Simulation summary

We ran GGA-PBEsol on TaNb₂ intermetallic (No. 227) and found that its formation energy is 0.12 eV per atom.

We ran GGA-PBEsol on ordered In₀.₅Ga₀.₅N (No. 166) (-2% (0001) biaxial strain) and found that its shear modulus (Hill average) is 122.3 GPa, its Young's modulus (Hill average) is 311.5 GPa, its elastic constant C11 is 406.6 GPa, its elastic constant C12 is 172.2 GPa and its elastic constant C13 is 112.6 GPa.

When B1 RbH is calculated with PET-OMAD-S (machine-learned potential), the shear modulus (Hill average) is 9.06 GPa, the Young's modulus (Hill average) is 22.69 GPa, the elastic constant C11 is 30.85 GPa, the elastic constant C12 is 7.51 GPa, the elastic constant C44 is 7.63 GPa and the Poisson's ratio (Hill average) is 0.253.

We ran GGA-PBE on ordered Sn₀.₅Ge₀.₅ (No. 186) and found that its calculated band gap is 0.00 eV.

We ran GGA-PBEsol on half-Heusler NbFeBi and found that its long-wavelength refractive index (mean over directions) is 5.119 and its birefringence (extraordinary less ordinary index) is 0.000.

We ran r2SCAN meta-GGA on rock-salt YS and found that its volume is 21.1 Å³ per atom. Experimentally, it has a volume of 20.65 Å³/atom (diffraction).

When ordered Sn₀.₅Si₀.₅C (No. 115) is calculated with GGA-PBEsol, the volume is 12.9 Å³ per atom.

When Bi2 Se3 Te1 Tl2 (No. 8) is calculated with PET-OMAD-S (machine-learned potential), the volume is 29.8 Å³ per atom.

When Ga2AlAs3 (I-4m2) is calculated with GGA-PBEsol (remark: without LO-TO splitting), the highest zone-center phonon is 373 cm⁻¹.

We ran GGA-PBEsol on TiTaCu₂ intermetallic (No. 47) and found that its density of states within about 0.2 eV of the Fermi level is 0.939 states/eV per atom, its mean Fermi velocity is 4.011 10⁵ m/s, its shear modulus (Hill average) is 55.73 GPa, its Young's modulus (Hill average) is 150.5 GPa, its Drude plasma energy (mean over directions) is 6.174 eV and its resistivity times mean free path, ρλ (mean over directions) is 6.541 10⁻¹⁶ Ω m².

We ran PBE+D3(BJ) on AlBAs2 (P-4m2) (+1% uniaxial strain along [100]) and found that its volume is 18.1 Å³ per atom.

We ran DFT-LDA on ordered Hf₀.₅Ti₀.₅C (No. 123) and found that its volume is 11.0 Å³ per atom.

When strontium zinc phosphide (SrZn₂P₂) (No. 164) is calculated with GGA-PBEsol (remark: without LO-TO splitting), the highest zone-center phonon is 298 cm⁻¹. In the lab, SrZn2P2 (P-3m1) shows a highest zone-centre phonon of 313 cm⁻¹ (film, Raman).

We ran revPBE on molybdenum boride (MoB) (No. 63) (using the NbB cell parameters) and found that its density of states within about 0.2 eV of the Fermi level is 0.525 states/eV per atom and its mean Fermi velocity is 5.079 10⁵ m/s.

When O3-NaCoO2 (R-3m) (-0.5% biaxial strain in the (0001) plane) is calculated with r2SCAN meta-GGA, the strain normal to the (0001) plane is 0.342 %.

We ran GGA-PBEsol on rock-salt NaH (remark: without LO-TO splitting) and found that its highest zone-center phonon is 528 cm⁻¹. Experiment gives it a highest zone-centre phonon of 500.3 cm⁻¹ (powder, zone-centre TO phonon).